Calculated properties

r2SCAN+rVV10 predicts that trigonal SbI₃ (P-31m, #162) has a volume of 41.3 Å³ per atom. In the lab, SbI3 (R-3) shows a volume of 42.20 Å³/atom (diffraction).